Simulation summary

BeTa2B6 [P6/mmm], ISPIN = 1 / DFT (r2SCAN) / E_f: -0.4 eV per atom
ScOs3B2 [P6/mmm] / DFT (r2SCAN) / E_f: -0.3 eV per atom
Ta3HfO6 [R-3], ISPIN = 1 / DFT (PBE) / E_f: -2.6 eV per atom
Bi2TbO4I [P4/mmm] / DFT (PBE) / E_f: -1.9 eV per atom
CaLaAs [I4/mmm] / r2SCAN+rVV10 / E_f: -1.2 eV per atom
Li6NI2Cl [Fm-3m] / DFT (r2SCAN) / E_f: -1.1 eV per atom
ordered Ba0.5Sr0.5Cl2O2 [Pmn2_1] / DFT (r2SCAN) / E_f: -1.7 eV per atom
beta-beryllia / DFT (r2SCAN) / E_f: -3.0 eV per atom [experimental value: BeO (P63mc): formation enthalpy -599 kJ/mol (298 K)]
Zn2Sr2As3 [C2/m] / DFT (PBE) / E_f: -0.8 eV per atom
InPt [P2_13] / DFT (r2SCAN) / E_f: -0.5 eV per atom
Mn2KF6 [Fm-3m] / r2SCAN+U / E_f: -2.9 eV per atom
Au2AgK3Sb2 [C2/m] / DFT (r2SCAN) / E_f: -0.5 eV per atom
TiScLiO4 [Imma] / r2SCAN+U / E_f: -3.3 eV per atom
GaCoLu [P-62m] / DFT (r2SCAN) / E_f: -0.4 eV per atom
ferruccite (NaBF4) [Cmcm] / DFT (PBE) / E_f: -3.0 eV per atom [experimental value: formation enthalpy -1843.5 kJ/mol (298 K)]
BaLaIn4 [Pmma] / DFT (r2SCAN) / E_f: -0.6 eV per atom
Li2CrSb [I4/mmm] / DFT (PBE) / E_f: -0.1 eV per atom
IOF3 [P212121] / HSE06+D3 / E_f: -1.2 eV per atom
CoLa2O4 [I4/mmm] / PBE+U / E_f: -3.0 eV per atom
boron [Cmce] / DFT (PBE) / E_f: 0.3 eV per atom [experimental value: B (amorphous): formation enthalpy 0.9 kcal/mol (298 K, relative to crystalline beta boron)]
SnRh2Y2 [P4/mbm] / DFT (PBE) / E_f: -0.8 eV per atom
Zr6La6SrF44 [R3] / PBE0 / E_f: -4.1 eV per atom
strontium disilicide [P6_3/mmc] / DFT (r2SCAN) / E_f: -0.4 eV per atom [experimental value: SrSi2 (I41/amd): formation enthalpy -120.9 kJ/mol (298 K, Knudsen effusion mass spectrometry and weight loss)]
CdAg4Ca4 [I4/mmm] / DFT (PBEsol) / E_f: -0.3 eV per atom
Mg7Ca4N8 [P3m1] / DFT (r2SCAN) / E_f: -0.9 eV per atom
Cd2MnSr2As2O2 [I4/mmm] / DFT (r2SCAN) / E_f: -1.5 eV per atom
Fe2K2F13 [P-1] / DFT (r2SCAN) / E_f: -2.2 eV per atom
PtRb2Te2 [Immm] / HSEsol / E_f: -1.0 eV per atom
zinc cobaltite [Fd-3m] / DFT (r2SCAN) / E_f: -1.5 eV per atom
Cs4Fe2O3S2 [P-3m1] / r2SCAN+rVV10 / E_f: -1.6 eV per atom
alpha-titanium [P6_3/mmc] / DFT (r2SCAN) / E_f: 0.0 eV per atom
Tl2Te [P-3m1] / r2SCAN+rVV10 / E_f: -0.3 eV per atom [experimental value: Tl2Te (C2/c): formation enthalpy -19.2 kcal/mol (298 K)]